Crystal & Symmetry & System & observed & Method & Remark & Result \\
\hline
BaCuGaGe2 & I-4m2, No. 119 & - & - & r2SCAN & - & calculated Eg 0.00 eV \\
Au3VSe4 & P-43m, No. 215 & - & - & SCAN & - & formation enthalpy -0.30 eV/atom \\
VAu5 & P2/m & -0.75% biaxial strain in the (001) plane & - & r2SCAN & - & a 4.145 angstrom; b 4.006 angstrom; cell length c 6.533 angstrom; mass density 16.71 g/cc; mean nearest-neighbor separation 2.844 angstrom; shortest V nearest-neighbour distance 2.841 angstrom \\
BaMgS2 & Pmmn, No. 59 & - & - & PBEsol & - & harmonic mean of the directional hole effective masses 0.565 m_e; GH 26.93 GPa; E_VRH 69.11 GPa; Voigt-Reuss-Hill Poisson ratio ν_VRH 0.283; longitudinal wave velocity of the polycrystalline aggregate 4.843 km/s; transverse acoustic velocity vT in polycrystalline form 2.664 km/s \\
ordered Mg0.5Zn0.5Hf0.5Zr0.5 & P4mm, No. 99 & - & - & r2SCAN & - & ρab (phonon-limited, 300 K) 38.97 μΩ cm; phonon contribution to the c-axis resistivity at 300 K 37.22 μΩ cm; dimensionless electron–phonon coupling λel-ph 0.501; average distance an electron travels between collisions at 300 K 4.446 nm \\
CrRh2 & C2/m & - & - & HISS & doubtful & volume 14.3 Å³/atom \\
ScFBrI & R3m, No. 160 & - & - & BEEF-vdW & - & volume 25.4 Å³/atom \\
MgLu2GeO6 & R3, No. 146 & +2.4% equibiaxial strain in (0001), other strain components zero & - & r2SCAN & - & mean nearest-neighbor separation 2.002 angstrom; shortest O nearest-neighbour distance 1.904 angstrom; longest O–X distance (X = first-shell neighbor) 2.310 angstrom \\
CaYB4 & P6/mmm, No. 191 & keeping the CaScB4 lattice & - & PBEsol & - & room-temperature resistivity 23.8 μΩ cm \\
LiAuC2 & P-6m2 & - & - & HSE06 & - & calculated minimum direct band gap 2.631 eV \\
rock-salt GaN & Fm-3m & +2% uniaxial strain along [001] & - & PET-MAD-S 1.6 (machine-learned potential) & - & energy difference ΔE with respect to the unstrained lattice 2.447 meV per atom; σ_uniaxial (tensile > 0) 4.089 GPa \\
RuCo2Al3 & P4/mmm & - & - & r2SCAN & - & a 2.889 angstrom; cell length c 8.620 angstrom; mass density 6.920 g/cc; mean nearest-neighbor separation 2.487 angstrom \\
SrAl2O4 & Pnma & - & SrAl2O4 (P21): volume = 13.71 Å³/atom (diffraction) & r2SCAN+rVV10 & - & volume 10.1 Å³/atom \\
hexagonal Sc3In & P63/mmc & - & volume = 23.13 Å³/atom (diffraction) & PBEsol & - & volume 22.3 Å³/atom \\
ZrAl3-type Pd3In & I4/mmm & +2% biaxial strain in the (100) plane, other dimensions held & - & r2SCAN & - & frequency of the lowest Γ-point optical mode (negative values denote imaginary frequencies) 85.53 cm⁻¹ \\
Ga4AlP2Bi2Sb & Cm, No. 8 & - & - & HSE06 & - & calculated Eg 0.32 eV \\
B6PAs3Sb2 & P3m1, No. 156 & - & - & PBEsol & doubtful & total (electronic + ionic) dielectric constant 10.6 \\
Hf3PtCu2 & P4/mmm, No. 123 & - & - & r2SCAN & - & mass density 13.83 g/cc; mean nearest-neighbor separation 2.803 angstrom; a 3.297 angstrom; cell length c 9.472 angstrom; mean distance d_avg of the 14 nearest atoms from the Pt site 3.033 angstrom \\
HfCuAl & P4/nmm, No. 129 & - & - & optPBE-vdW & - & formation enthalpy -0.26 eV/atom \\
Ag2BiAsO6 & C2 & - & - & r2SCAN & - & highest phonon frequency at q = 0 for the cell used in the calculation 639.5 cm⁻¹ \\
CaAu2O4 & I4_1/a, No. 88 & - & volume = 12.86 Å³/atom (diffraction) & PET-OMat-S (machine-learned potential) & - & volume 13.5 Å³/atom \\
TaNiSi & F-43m & -2% biaxial strain in the (001) plane & - & TM & - & volume 14.4 Å³/atom \\
Ti2MoNi & P4/mmm, No. 123 & - & - & HSE06 & - & volume 14.5 Å³/atom \\
Ra2LaSbO6 & R-3 & +1.5% uniaxial strain along [11-20] & - & r2SCAN & - & σ_uniaxial (tensile > 0) 2.195 GPa \\